When Cs4Na2Li2TeSe3 (space group Fmm2) (at 4.5 GPa) is calculated with HSE06 hybrid DFT, the longest Se–X distance (X = first-shell neighbor) is 2.747 Å and the relative volume variation is -15.40 %.

When Al$_{4}$N$_{3}$P (space group Pm, no. 6) is calculated with DFT (PBEsol), the formation energy per atom is -1.06 eV atom⁻¹.

When GaO$_{8}$V$_{3}$ (space group Cm, no. 8) (ε = -3.6% along [010], all other strain components zero) is calculated with PBEsol+DMFT, the calculated band gap is 0.00 eV.

When Ba$_{2}$HfS$_{4}$ (space group I4/mmm, no. 139) is calculated with WC, the calculated band gap is 0.69 eV.

We ran DFT (PBEsol) on Ga$_{2}$InN$_{3}$ (space group Imm2, no. 44) (external pressure of 7.5 GPa) and found that its unit-cell edge length a is 3.231 Å, its b-axis lattice constant is 9.751 Å, its unit-cell parameter c is 4.607 Å, its density is 6.779 g/cm³, its mean nearest-neighbor separation is 1.951 Å and its shortest N–neighbor distance in the first coordination shell is 1.916 Å.

When KAuC2 (space group P4/mmm) is calculated with PBEsol+D3(BJ), the calculated band gap is 1.86 eV.

When Sc3GaN4 (space group C2/m) (on the lattice of Sc3InN4) is calculated with DFT-LDA, the calculated smallest direct gap is 1.153 eV.

When WO3 (space group Pbcm) (+1.5% uniaxial strain along [100]) is calculated with HSE06 hybrid DFT, the calculated smallest direct gap is 2.566 eV. When unstrained WO3 (P21/c) is measured, the smallest direct gap is 3.5 eV (direct optical gap, photoelectrochemical).

We ran rSCAN on Pb3CdSe2Te2 (space group R3m) (remark: doubtful: it includes the strain energy of another functional's geometry) and found that its formation energy per atom is -0.55 eV atom⁻¹.

We ran HSE06 hybrid DFT on IrNiSi$_{3}$W (space group Pmm2, no. 25) and found that its mean atomic volume is 15.0 Å³/atom.

When ZrWSi (space group P-62m) is calculated with HSE12s, the density of states N(E) averaged over approximately E$_{F}$ ± 0.2 eV is 0.820 states/eV per atom.

We ran MACE-MPA-0 (machine-learned potential) on Au$_{2}$Ga$_{2}$Zn (space group P$\bar{3}$m1, no. 164) (fixed Pt$_{2}$ZnGa$_{2}$ cell) (remark: without LO-TO splitting) and found that its ω$_{max}$(Γ) is 239 cm⁻¹.

We ran r2SCAN meta-GGA on MnAgZnIn (space group P4mm) (-1.5% uniaxial strain along [110]) and found that its unit-cell edge length a is 3.072 Å, its unit-cell parameter c is 7.127 Å, its density is 8.466 g/cm³, its mean nearest-neighbor separation is 2.711 Å, its shortest Ag–neighbor distance in the first coordination shell is 2.715 Å and its longest Ag–X distance (X = first-shell neighbor) is 3.147 Å.

We ran DFT (PBEsol) on AgScTe$_{2}$ (space group P$\bar{4}$m2, no. 115) and found that its formation energy per atom is -0.59 eV atom⁻¹.

When CsP$_{4}$RbV$_{2}$ (space group F$\bar{4}$3m, no. 216) is calculated with r2SCAN meta-GGA, the density is 2.857 g/cm³, the mean nearest-neighbor separation is 2.688 Å, the unit-cell edge length a is 10.11 Å and the avg. NN distance at the P site (2 neighbors) is 2.188 Å.

We ran HSE06 hybrid DFT on vacancy-ordered double perovskite Cs2TeBr6 (space group Fm-3m) and found that its density is 4.104 g/cm³, its mean nearest-neighbor separation is 2.985 Å, its unit-cell edge length a is 11.22 Å and its avg. 1NN shell distance (Br site) is 2.704 Å. In experiments on it, a = 10.869 Å (powder, synchrotron X-ray diffraction).

We ran HSE06 hybrid DFT on Br$_{2}$CoF$_{2}$K$_{2}$ (space group C2/m, no. 12) ((001) in-plane biaxial strain of -1%) and found that its wavenumber of the lowest-lying optical phonon at the Brillouin zone centre (negative if imaginary) is 67.28 cm⁻¹.

When BrCl$_{5}$K$_{2}$Mn (space group I4mm, no. 107) is calculated with SCAN+rVV10, the magnetic moment per atom is 0.33 μB/atom.

We ran DFT (PBEsol) on AuPSr$_{2}$ (space group Fm$\bar{3}$m, no. 225) (remark: doubtful) and found that its static k value is 42.9.

When alpha-strontium metasilicate (space group C2/c, no. 15) ((100) in-plane biaxial strain of +0.8%) is calculated with r2SCAN meta-GGA, the mean atomic volume is 15.0 Å³/atom. In the lab, unstrained SrSiO3 (C2/c) shows a volume of 14.87 Å³/atom (293 K, diffraction).

When Ba$_{3}$O$_{2}$S$_{7}$Sc$_{2}$Zr (space group C2/m, no. 12) is calculated with HSE06 hybrid DFT, the formation energy per atom is -2.21 eV atom⁻¹.

When MgSe$_{3}$TeZn$_{3}$ (space group P3m1, no. 156) ((11$\bar{2}$0) in-plane biaxial strain of -1%) is calculated with DFT (PBEsol), the wavenumber of the lowest-lying optical phonon at the Brillouin zone centre (negative if imaginary) is 36.25 cm⁻¹.

When ordered Mg$_{0.5}$Zn$_{0.5}$Te (space group I$\bar{4}$2d, no. 122) ((110) in-plane biaxial strain of -1%) is calculated with HSEsol+SOC, the calculated smallest direct gap is 2.443 eV, the E(ε) − E(0) is 1.401 meV atom⁻¹ and the direction-averaged in-plane stress σ$_{ip}$ (positive for tension) is -0.739 GPa.

We ran r2SCAN meta-GGA on AuBi$_{3}$In$_{2}$ (space group Cm, no. 8) and found that its calculated band gap is 0.00 eV.